First-principles data

| Compound | Symmetry | System | measured | Functional | Remark | Result |
|---|---|---|---|---|---|---|
| B2 YZn | Pm-3m | -1% biaxial strain in the (111) plane | unstrained YZn (Pm-3m): band gap 0 eV (a metal, no gap) | PBEsol | - | computed band gap 0.00 eV |
| ZnHgTe2 | P-4m2, No. 115 | -1.5% biaxial strain in the (110) plane | - | PBE | - | volume 32.6 Å³ per atom |
| Ta2MoSi6 | I4/mmm | - | - | MACE-MPA-0 (machine-learned potential) | - | lowest optical phonon at the zone centre (negative if imaginary) 92.91 cm⁻¹ |
| strontium hydride fluoride | F-43m, No. 216 | +0.75% biaxial strain in the (001) plane | - | HSE06@PBE | - | computed band gap 5.83 eV |
| CdHgTe2 | P3m1 | - | - | Stillinger-Weber (force field) | - | volume 33.8 Å³ per atom |
| ScTaO4 | P-4m2 | - | - | GW (G0W0@PBE) | - | computed band gap 3.99 eV |
| AlScYN3 | Imm2, No. 44 | - | - | r2SCAN | doubtful: it includes the strain energy of another functional's geometry | formation energy -1.67 eV per atom |
| NiCo5Ta2Ti2 | P4mm, No. 99 | +1% uniaxial strain along [001] | - | PBEsol | - | lattice constant a 2.999 Å; lattice constant c 14.13 Å; density 10.60 g/cm³; mean distance to the nearest neighbour 2.523 Å; shortest distance from Ni to its first shell of neighbours 2.459 Å; longest distance from Ni to its first shell of neighbours 2.561 Å |
| molybdenum trioxide | - | nanosheet, +1% uniaxial strain in its plane, at right angles to a shortest lattice vector, other dimensions held | - | PBE | - | energy relative to the unstrained cell 0.308 meV/atom; uniaxial stress, positive in tension 0.778 N/m |
| moissanite-6H (silicon carbide) | - | - | band gap 3.0 eV (6H, UV-Vis-NIR transmission) | GW (G0W0@PBE) | - | computed band gap 2.86 eV |
| Al4CaSrSi4 | P2/m, No. 10 | -2% biaxial strain in the (001) plane | - | PBE | - | lattice constant a 7.072 Å; lattice constant b 4.110 Å; lattice constant c 7.348 Å; density 2.705 g/cm³; mean distance to the nearest neighbour 2.601 Å; shortest distance from Al to its first shell of neighbours 2.478 Å |
| InAlYN3 | P3m1, No. 156 | - | - | PBEsol | - | hole mass (harmonic mean over directions) 0.711 m_e; shear modulus (Hill average) 93.93 GPa; Young's modulus (Hill average) 242.1 GPa; elastic constant C11 330.4 GPa; elastic constant C12 142.1 GPa |
| Ni6LaSi4 | P-6m2, No. 187 | - | - | PBE | - | net magnetic moment 0.00 μB per atom |
| ReSnS2Se2 | P3m1 | - | - | LDA | - | density of states within about 0.2 eV of the Fermi level 0.515 states/eV per atom; spin polarisation near the Fermi level 26.81 %; largest spin moment on one atom 0.637 μB |
| Mn2Pt7Co3Fe2 | P4mm, No. 99 | - | - | SevenNet-0 (machine-learned potential) | without LO-TO splitting | highest zone-center phonon frequency 259 cm⁻¹ |
| Ruddlesden-Popper CoLa2O4 | I4/mmm, No. 139 | +2% biaxial strain in the (110) plane, other dimensions held | - | PBE | - | mean distance to the nearest neighbour 2.182 Å; shortest distance from La to its first shell of neighbours 2.370 Å; longest distance from La to its first shell of neighbours 2.817 Å |
| h-boron nitride | P63/mmc, No. 194 | +1% biaxial strain in the (0001) plane | - | LDA | - | mean electron effective mass 0.50 electron masses |
| titanium orthosilicate | P2, No. 3 | -1.2% uniaxial strain along [010] | - | SevenNet-0 (machine-learned potential) | - | volume 16.7 Å³ per atom |
| Ti2GeSi3 | P2/c | +2% biaxial strain in the (001) plane | - | PBEsol | - | lattice constant a 4.910 Å; lattice constant b 8.443 Å; lattice constant c 4.920 Å; density 4.750 g/cm³; mean distance to the nearest neighbour 2.550 Å; shortest distance from Ti to its first shell of neighbours 2.556 Å |
| Ni2Pd | P-3m1, No. 164 | - | - | EAM (force field) | - | shear modulus (Hill average) 53.39 GPa; Young's modulus (Hill average) 142.6 GPa; elastic constant C11 233.3 GPa; elastic constant C12 108.5 GPa; elastic constant C13 92.11 GPa; elastic constant C33 248.5 GPa |
| ZnMnOS | P3m1, No. 156 | -1.5% uniaxial strain along [0001] | - | PBE+U | - | computed band gap 0.72 eV |
| GaBAl4N6 | Cm, No. 8 | - | - | PBEsol | - | mean distance from the B site to its 4 nearest neighbours 1.698 Å |
| SiGe | Cm | +1.5% shear strain between [001] and [010] | - | SevenNet-0 (machine-learned potential) | - | energy relative to the unstrained cell 0.437 meV/atom; shear stress 0.427 GPa |
| TiTaSi | Pnma | - | - | PBEsol | - | formation energy -0.63 eV per atom |